Calculated properties

According to hybrid DFT (HSE06), a (1 0 0) slab of NbAs (niobium arsenide) [I4_1md] (8.6 Å thick film) has an electron work function of 4.81 eV. At the DFT (LDA) level, a (1 1 1) slab of purple plague (AuAl2) [Fm-3m] (10.4 Å thick film) shows an electron work function of 4.42 eV. According to DFT-PBE, anti-ThCr2Si2-type La2BiO2(1 0 0) surface (4.1 Å thick film) has an electron work function of 3.53 eV. At the DFT-PBEsol level, Ir3Pt(0001) surface [P6_3/mmc] (6.7 Å thick film) shows an electron work function of 5.70 eV. According to DFT (LDA), Pb3Si2C(1 0 0) surface [I-4m2] (6.2 Å thick film) has an electron work function of 4.24 eV. At the DFT-PBE level, MnPd4Zn(0 1 0) surface [P2_1/m] (6.2 Å thick film) (remark: not the ground state) shows an electron work function of 4.65 eV. According to DFT-PBE, In2AlPSb2(0 1 0) surface [Imm2] (6.6 Å thick film) has an electron work function of 4.59 eV. According to DFT-PBE, W2Co2BP(0 1 0) surface [Pmn2_1] (11.7 Å thick film) has an electron work function of 4.85 eV. At the DFT (r2SCAN) level, V3B4(1 0 0) surface [Immm] (5.9 Å thick film) shows an electron work function of 4.62 eV. According to DFT-PBEsol, VCrAs2(0 1 0) surface [Pmc2_1] (18.5 Å thick film) has an electron work function of 3.44 eV. At the DFT-PBEsol level, Mn2CuAl(1 1 0) surface [Pmmm] (4.3 Å thick film) shows an electron work function of 4.66 eV. At the DFT-PBE level, IrCo(11-20) surface [R-3m] (6.7 Å thick film) (remark: not the ground state) shows an electron work function of 4.63 eV. Measurements on NbN (phase not stated) find a work function of 3.92 eV. At the DFT-PBEsol level, anti-NiAs-type niobium mononitride(11-20) surface (7.4 Å thick film) shows an electron work function of 4.02 eV. Experiment gives Lu (P63/mmc) a work function of 3.3 eV (experimental value quoted from Michaelson's 1977 compilation). According to PBE+D3(BJ), hexagonal close-packed lutetium(0001) surface (21.9 Å thick film) has an electron work function of 3.42 eV. At the DFT-PBE level, CsCl-type NiMn(1 1 0) surface (10.1 Å thick film) shows an electron work function of 4.40 eV. At the DFT-PBEsol level, the (100) surface of Ni2CuSn [Ama2] (4.2 Å film) shows an electron work function of 4.69 eV. According to DFT-PBE, MoPb2(0001) surface [P6_222] (7.6 Å thick film) has an electron work function of 4.20 eV. According to DFT-PBEsol, the (001) surface of HfMoSi [Pnma] (12.2 Å film) has an electron work function of 4.35 eV. According to LDA+U, a (0 0 1) slab of Ca2CuO3 (dicalcium cuprate) [Immm] (6.0 Å thick film) has an electron work function of 3.24 eV. At the MS2 level, an isolated sheet of PbGeCTe [P3m1] (3-layer stack) (remark: doubtful) shows an electron work function of 4.19 eV. At the DFT (r2SCAN) level, a Bi_W center (site 1 of 2) in a sheet of W2MoS6 (x_Bi = 16.7%) shows an electron work function of 5.56 eV. At the DFT-PBE level, a film with its surfaces parallel to the (001) planes of IrCoSi2 (approximately 9 Å thick) shows an electron work function of 4.69 eV. According to DFT-PBEsol, B20 AuBe(0 0 1) surface (9.3 Å thick film) has an electron work function of 4.80 eV. At the DFT (r2SCAN) level, Ti2VC3(0 0 1) surface [Immm] (18.0 Å thick film) shows an electron work function of 3.51 eV. According to DFT-PBE, a (1 0 1) slab of InTe (indium monotelluride) [I4/mcm] (10.8 Å thick film) has an electron work function of 4.18 eV. According to PBE+U, an isolated sheet of CuSnO2 [P4mm] (4-layer stack) (remark: doubtful) has an electron work function of 4.89 eV. At the DFT (LDA) level, Ti3Ag(0001) surface [P6_3/mmc] (4.8 Å thick film) shows an electron work function of 4.43 eV. According to DFT (r2SCAN), the (110) surface of Mn2IrGe [F-43m] (6.2 Å film) has an electron work function of 4.67 eV. At the DFT-PBE level, CoNi2Si6(11-20) surface [P-3m1] (5.6 Å thick film) shows an electron work function of 4.79 eV. At the LAK level, FeSi-type RuGe(0 0 1) surface (9.7 Å thick film) shows an electron work function of 4.47 eV. At the DFT-PBEsol level, ordered PdGe0.5Si0.5(1 0 0) surface [Pmn2_1] (7.0 Å thick film) shows an electron work function of 4.56 eV. Measurements on the (0001) surface of Ru (P63/mmc) find a work function of 5.51 eV ((0001) face). According to DFT-PBEsol, hexagonal close-packed ruthenium metal(0001) surface (8.5 Å thick film) has an electron work function of 5.13 eV.